Crystal & Symmetry & Theory & Result & experimental value \\
\hline
Ca$_{4}$LaO(BO$_{3}$)$_{3}$ (LaCOB) & No. 8 & r2SCAN meta-GGA & isotropic shear modulus 41.5 GPa; isotropic Young's modulus 110 GPa; elastic constant C11 160 GPa; elastic constant C12 68.7 GPa; elastic constant C44 33.5 GPa; elastic constant C66 49.2 GPa & - \\
magnesite (magnesium carbonate) & - & DFT (PBE) & isotropic shear modulus 61.6 GPa; isotropic Young's modulus 154 GPa; isotropic Poisson's ratio 0.250; elastic constant C11 236 GPa; elastic constant C12 70.3 GPa; elastic constant C13 51.9 GPa & shear modulus = 67.93 GPa (calcite type, 298 K, Hill average of single-crystal stiffnesses, ultrasonic pulse), Young's modulus = 169.7 GPa (magnesite), Poisson's ratio = 0.251 (calcite type, 298 K, Hill average from measured single-crystal stiffnesses, ultrasonic pulse), C11 = 259 GPa (magnesite), C12 = 75.6 GPa (magnesite, 298 K), C13 = 58.8 GPa (magnesite) \\
NdPO$_{4}$ (neodymium orthophosphate) & No. 14 & DFT (PBEsol) & isotropic shear modulus 60.4 GPa; isotropic Young's modulus 156 GPa; isotropic Poisson's ratio 0.290; elastic constant C11 267 GPa; elastic constant C12 72.1 GPa; elastic constant C13 75.9 GPa & shear modulus = 61 GPa (polycrystal), Young's modulus = 164 GPa (polycrystal) \\
ThO2 & Fm-3m & r²SCANh & isotropic shear modulus 96.8 GPa; isotropic Young's modulus 251 GPa; isotropic Poisson's ratio 0.296; elastic constant C11 381 GPa; elastic constant C12 116 GPa; elastic constant C13 116 GPa & shear modulus = 94.2 GPa (thorianite, fluorite type), Young's modulus = 250 GPa (298 K, isotropic average from single-crystal elastic constants), Poisson's ratio = 0.275 (ceramic, density 9.722 g/cm3), C11 = 367 GPa (fluorite, single crystal, 300 K, ultrasonic pulse-echo), C12 = 106 GPa (fluorite, single crystal) \\
beta-AgI & P63mc & DFT (PBE) & isotropic shear modulus 6.12 GPa; isotropic Young's modulus 17.0 GPa; isotropic Poisson's ratio 0.391; elastic constant C11 34.5 GPa; elastic constant C12 22.9 GPa; elastic constant C13 19.9 GPa & shear modulus = 4.39 GPa (wurtzite, 298 K, Hill average of measured single-crystal constants, ultrasonic pulse), Young's modulus = 12 GPa (β), Poisson's ratio = 0.4 (β), C11 = 29.3 GPa (wurtzite, 298 K), C12 = 21.3 GPa (wurtzite, 298 K), C13 = 19.6 GPa (wurtzite, 298 K) \\
sursassite (Mn$_{2}$Al$_{3}$Si$_{3}$O$_{14}$H$_{3}$) & - & r²SCAN+U & isotropic shear modulus 84.0 GPa; isotropic Young's modulus 211 GPa; isotropic Poisson's ratio 0.255; elastic constant C11 230 GPa; elastic constant C12 93.4 GPa; elastic constant C13 85.3 GPa & - \\
chalcopyrite zinc tin diphosphide & No. 122 & r2SCAN meta-GGA & isotropic shear modulus 43.5 GPa; isotropic Poisson's ratio 0.247; elastic constant C11 108 GPa; elastic constant C12 50.5 GPa; elastic constant C13 52.8 GPa; elastic constant C44 57.3 GPa & - \\
η-Ni$_{3}$Ti & No. 194 & BLYP & isotropic shear modulus 81.7 GPa; isotropic Young's modulus 211 GPa; isotropic Poisson's ratio 0.294; elastic constant C11 290 GPa; elastic constant C12 118 GPa; elastic constant C13 106 GPa & - \\
GGG (GGG) & - & r²SCANh & isotropic shear modulus 89.7 GPa; isotropic Young's modulus 231 GPa; isotropic Poisson's ratio 0.285; elastic constant C11 294 GPa; elastic constant C12 121 GPa; elastic constant C13 121 GPa & shear modulus = 88 GPa (garnet, single crystal, average from measured elastic constants, Brillouin scattering), Young's modulus = 222 GPa (garnet), Poisson's ratio = 0.28 (garnet, single crystal, average from measured elastic constants, Brillouin scattering), C11 = 285.7 GPa (garnet, single crystal, 293 K, sample labelled [100]), C12 = 114.9 GPa (garnet, single crystal, 293 K) \\
mullite-type Ga$_{4}$Bi$_{2}$O$_{9}$ & - & optB86b-vdW & isotropic shear modulus 51.3 GPa; isotropic Young's modulus 130 GPa; isotropic Poisson's ratio 0.268; elastic constant C11 123 GPa; elastic constant C12 70.2 GPa; elastic constant C13 55.6 GPa & - \\
manganese vanadium oxide (MnV$_{2}$O$_{4}$) & No. 227 & revPBE & isotropic shear modulus 31.0 GPa; isotropic Young's modulus 87.3 GPa; isotropic Poisson's ratio 0.408; elastic constant C11 185 GPa; elastic constant C12 146 GPa; elastic constant C13 146 GPa & - \\
PrAlO3 & R-3c & vdW-DF-cx & isotropic shear modulus 117 GPa; isotropic Young's modulus 294 GPa; isotropic Poisson's ratio 0.254; elastic constant C11 355 GPa; elastic constant C12 138 GPa; elastic constant C13 99.8 GPa & - \\